Q: What does DFT-r2SCAN give for 4H-germanium (space group P6_3/mmc) (+2% (0001) biaxial strain, out-of-plane dimension fixed) (remark: without LO-TO splitting)?
A: The top optical phonon is 281 cm-1.
Experiment gives unstrained Ge (diamond cubic, Fd-3m) a highest zone-centre phonon of 300.5 cm⁻¹ (300 K, micro-Raman spectroscopy).

Task: estimate the SevenNet-0 (machine-learned potential) result for rutile stannic oxide (space group P4_2/mnm) (+1.5% axial strain in the [001] direction) (remark: without LO-TO splitting).
Answer: top optical phonon 696 cm-1
When unstrained SnO2 (rutile, P42/mnm) is measured, the highest zone-centre phonon is 779.5 cm⁻¹ (powder, 80 K, Raman spectroscopy).

Task: estimate the CHGNet 0.3.0 (machine-learned potential) result for Ca3In (space group Fm-3m) (+1.5% biaxial strain in the (111) plane) (remark: without LO-TO splitting).
Answer: top optical phonon 161 cm-1

Task: estimate the MACE-MPA-0 (machine-learned potential) result for Pt4GeSi (space group Pmmn) (remark: doubtful: it relaxed to a cell whose proportions differ from the given one's by over 8%; without LO-TO splitting).
Answer: top optical phonon 371 cm-1

Q: What does DFT-PBEsol give for Be (space group P63/mmc) (+1.6% biaxial strain in the (0001) plane) (remark: without LO-TO splitting)?
A: The top optical phonon is 688 cm-1.

Q: What does DFT-r2SCAN give for NiSi (nickel monosilicide) (space group Pmmn) (remark: without LO-TO splitting)?
A: The top optical phonon is 420 cm-1.
When NiSi (Pnma) is measured, the highest zone-centre phonon is 398 cm⁻¹ (film, Raman scattering at room temperature).

Q: What does SevenNet-l3i5 (machine-learned potential) give for HfWO5 (space group I4mm) (remark: without LO-TO splitting)?
A: The top optical phonon is 975 cm-1.

Task: estimate the DFT-PBEsol result for GaAl3N4 (space group P-4m2) (at p = 10 GPa) (remark: without LO-TO splitting).
Answer: top optical phonon 854 cm-1

Q: What does DFT-PBE give for Sr3Hg (space group Fm-3m) (at the lattice parameters of Sr3In) (remark: without LO-TO splitting)?
A: The top optical phonon is 110 cm-1.

Task: estimate the SevenNet-l3i5+D3(BJ) (machine-learned potential) result for Li2MgSb2O7 (space group I4/mmm) (remark: without LO-TO splitting).
Answer: top optical phonon 836 cm-1

Q: What does DFT-PBEsol give for rutile hafnia (remark: without LO-TO splitting)?
A: The top optical phonon is 799 cm-1.
When HfO2 (monoclinic, P21/c) is measured, the highest zone-centre phonon is 774 cm⁻¹ (highest Raman-active mode, Raman spectroscopy).

Task: estimate the PET-OMat-S (machine-learned potential) result for In3BP4 (space group Pm) (remark: without LO-TO splitting).
Answer: top optical phonon 652 cm-1

Q: What does PET-OMat-S (machine-learned potential) give for CsZnBr3 (space group P6_3/mmc) (remark: without LO-TO splitting)?
A: The top optical phonon is 181 cm-1.

Task: estimate the MACE-MPA-0 (machine-learned potential) result for Si3Sn (space group P-4m2) (+1.6% biaxial strain in the (001) plane) (remark: without LO-TO splitting).
Answer: top optical phonon 387 cm-1

Task: estimate the DFT-PBEsol result for LuAlO3 (LuAP) (space group R3c) ((0001) biaxial strain, ε = +1.6%) (remark: without LO-TO splitting).
Answer: top optical phonon 720 cm-1

Q: What does SevenNet-0+D3(BJ) (machine-learned potential) give for trigonal tellurium ((10-10) biaxial strain, ε = +1%) (remark: doubtful; without LO-TO splitting)?
A: The top optical phonon is 123 cm-1.
Experiment gives unstrained Te (P3121) a highest zone-centre phonon of 141.2 cm⁻¹ (powder, Raman).

Task: estimate the MACE-MPA-0+D3(BJ) (machine-learned potential) result for NaBiHfTiO6 (space group F-43m) (remark: without LO-TO splitting).
Answer: top optical phonon 880 cm-1

Task: estimate the SevenNet-0+D3(BJ) (machine-learned potential) result for AuBiAsI (space group R3m) (remark: without LO-TO splitting).
Answer: top optical phonon 250 cm-1

Q: What does Stillinger-Weber (force field) give for an atomically thin sheet of Mo2SSe3 (isotropic in-plane strain of +1.5%) (remark: without LO-TO splitting)?
A: The top optical phonon is 468 cm-1.

Task: estimate the MACE-MPA-0 (machine-learned potential) result for La2Au4AgSn (space group R-3m) (remark: without LO-TO splitting).
Answer: top optical phonon 108 cm-1

Q: What does PET-MAD-S 1.6 (machine-learned potential) give for CuAlSSe (space group R3m) (remark: without LO-TO splitting)?
A: The top optical phonon is 520 cm-1.

Task: estimate the optB88-vdW result for CdI2-type MgI2 (space group P-3m1) (+0.8% biaxial strain in the (0001) plane) (remark: without LO-TO splitting).
Answer: top optical phonon 263 cm-1

Task: estimate the MACE-MPA-0 (machine-learned potential) result for an atomically thin sheet of SnS2 (tin(IV) sulfide) (+4% uniaxial strain along the shortest lattice vector, other dimensions fixed) (remark: without LO-TO splitting).
Answer: top optical phonon 306 cm-1

Q: What does DFT-PBE give for CuAu-ordered GaAlN2 ((001) biaxial strain, ε = -2%) (remark: without LO-TO splitting)?
A: The top optical phonon is 697 cm-1.